{"compound": "Al2 Hg1 O6 Sn1", "space_group": "No. 148", "method": "SevenNet-l3i5 (machine-learned potential)", "volume per atom [Å³/atom]": 13.1}
{"compound": "Gd3GaO", "space_group": "Pm-3m", "method": "r2SCAN", "volume per atom [Å³/atom]": 21.6}
{"compound": "Fe6 Ir1 Rh1 Ti8", "space_group": "No. 139", "method": "PET-OMat-S (machine-learned potential)", "volume per atom [Å³/atom]": 13.5}
{"compound": "B3 Ba3 Li1 N6 Sr1", "space_group": "No. 166", "method": "PET-OMAD-S (machine-learned potential)", "volume per atom [Å³/atom]": 16.2}
{"compound": "Pt3AuPd2Cu6", "space_group": "I4mm", "method": "PBEsol", "volume per atom [Å³/atom]": 13.3}
{"compound": "CuAgB2F10", "space_group": "P4", "method": "r2SCAN", "volume per atom [Å³/atom]": 11.7}
{"compound": "lithium aluminum selenide", "space_group": "No. 122", "method": "PBEsol", "volume per atom [Å³/atom]": 23.1}
{"compound": "Sn5CdTe6", "space_group": "C2/m", "method": "PBEsol", "volume per atom [Å³/atom]": 30.2}
{"compound": "RuRh2NiAl4", "space_group": "P4mm", "method": "r2SCAN+rVV10", "volume per atom [Å³/atom]": 12.8}
{"compound": "Ag1 Au3 Cu2 Ga4", "space_group": "No. 38", "method": "r2SCAN", "volume per atom [Å³/atom]": 16.0}
{"compound": "Co3 Ti4 W1", "space_group": "No. 123", "method": "PBEsol", "volume per atom [Å³/atom]": 13.4}
{"compound": "N5 Zr4", "space_group": "No. 12", "method": "PBEsol", "volume per atom [Å³/atom]": 12.9}
{"compound": "CrB4", "space_group": "Immm", "method": "PBEsol", "volume per atom [Å³/atom]": 7.3, "expt.": "volume = 7.45 Å³/atom (diffraction)"}
{"compound": "Al1 In1 S2 Se1", "space_group": "No. 36", "method": "PET-OMAD-S+D3(BJ) (machine-learned potential)", "volume per atom [Å³/atom]": 22.0}
{"compound": "Cd1 Li2 Se3 Si1 Te1", "space_group": "No. 8", "method": "PET-OMAD-S (machine-learned potential)", "volume per atom [Å³/atom]": 24.8}
{"compound": "Al2 Ga1 La2 Si3", "space_group": "No. 6", "method": "PET-MAD-S 1.6 (machine-learned potential)", "volume per atom [Å³/atom]": 20.6}
{"compound": "Mg2RhIn", "space_group": "Cmcm", "method": "r2SCAN", "volume per atom [Å³/atom]": 17.6}
{"compound": "Co2 Ni3", "space_group": "No. 12", "method": "r2SCAN", "volume per atom [Å³/atom]": 10.6}
{"compound": "Mo2NbVSe8", "space_group": "Pmm2", "method": "rVV10", "volume per atom [Å³/atom]": 21.5}
{"compound": "Ag3 Au1 Ga2 Ti2", "space_group": "No. 99", "method": "MACE-MPA-0 (machine-learned potential)", "volume per atom [Å³/atom]": 17.1}
{"compound": "Nb4 Pd7 Pt5", "space_group": "No. 8", "method": "PET-OMat-S (machine-learned potential)", "volume per atom [Å³/atom]": 15.8}
{"compound": "CsRu2P2", "space_group": "I4/mmm", "method": "SevenNet-0 (machine-learned potential)", "volume per atom [Å³/atom]": 23.1}
{"compound": "ordered Hf0.5Ti0.5IrNi2Ge2", "space_group": "No. 107", "method": "SevenNet-0 (machine-learned potential)", "volume per atom [Å³/atom]": 14.1}
{"compound": "Ca1 O4 Y2", "space_group": "No. 227", "method": "SevenNet-0 (machine-learned potential)", "volume per atom [Å³/atom]": 16.2}